Simulation summary

TiSnPb2O6 in R3m by DFT-r2SCAN → reciprocal of the direction-averaged inverse hole effective mass 0.785 m_0, energy per atom referenced to the Pmm2 structure 3.07 meV per atom
In3Al2P5 in R3m, +2.4% uniaxial strain along [0001] by DFT-PBEsol → average strain perpendicular to the loading direction -0.528 %
Ge2CO6 in C222 by HSE06@PBE → calculated electronic band gap 4.95 eV
InCuS2 in P63/mmc by DFT-PBE (remark: doubtful) → reciprocal of the direction-averaged inverse hole effective mass 0.802 m_0 [experiment: InCuS2 (roquesite, I-42d): hole mass 1.3 m_e (Hall effect)]
Zn5Mg3SSe7 in Pm, (010) biaxial strain, ε = -3% by PBE0@PBE → calculated electronic band gap 3.31 eV
MgLiRbF4 in P4/mmm, under 8 GPa by DFT (LDA) → calculated lowest direct bandgap 5.728 eV
AuAgSn2 in P-3m1 by PET-OMat-S (machine-learned potential) → E_form -0.12 eV/atom
GaLaO3 in Imma, (010) biaxial strain, ε = -0.75% by DFT-PBEsol → cell volume per atom 11.6 A^3/atom [experiment: unstrained GaLaO3 (Pnma): volume 11.78 Å³/atom (diffraction)]
ordered W0.5Mo0.5O3 in P4/mmm by PET-OMAD-S (machine-learned potential) → bulk modulus 226 GPa
NiFeSSe in Pmm2, (001) biaxial strain, ε = -1% by rev-vdW-DF2 → maximum first-shell Fe–neighbour separation r_max 2.577 angstrom, strain component in the direction normal to (001) 1.007 %
PbNbS2 in P63/mmc by DFT-r2SCAN → cell volume per atom 22.1 A^3/atom
3R-MoSe2 by rev-vdW-DF2 → a-axis lattice constant 3.307 angstrom, lattice constant c 19.46 angstrom, mass per unit volume 6.864 g/cm^3, mean distance to the closest neighbouring atom 2.540 angstrom, min. Se–1NN distance 2.539 angstrom, maximum first-shell Se–neighbour separation r_max 2.540 angstrom [experiment: a = 3.292, c = 19.392 Å (3R); MoSe2 (2H, P63/mmc): density 6.9 g/cm³]
CuMo9Ti2 in C2/m by EAM (force field) → lowest ω_opt(Γ) (< 0 if imaginary) 119.8 cm⁻¹
Cs2Cd2Br3F3 in R-3m by DFT-PBEsol (remark: doubtful) → direction-averaged optical dielectric constant 3.945, orientationally averaged refractive index in the long-wavelength limit 1.986
Heusler AlRu2Nb by LDA (VWN) → density of states within about 0.2 eV of the Fermi energy 0.080 states/eV per atom
AlMo2Ti in Fm-3m by DFT (LDA) → density of states within about 0.2 eV of the Fermi energy 1.412 states/eV per atom, average electron speed at the Fermi level 3.153 10⁵ m/s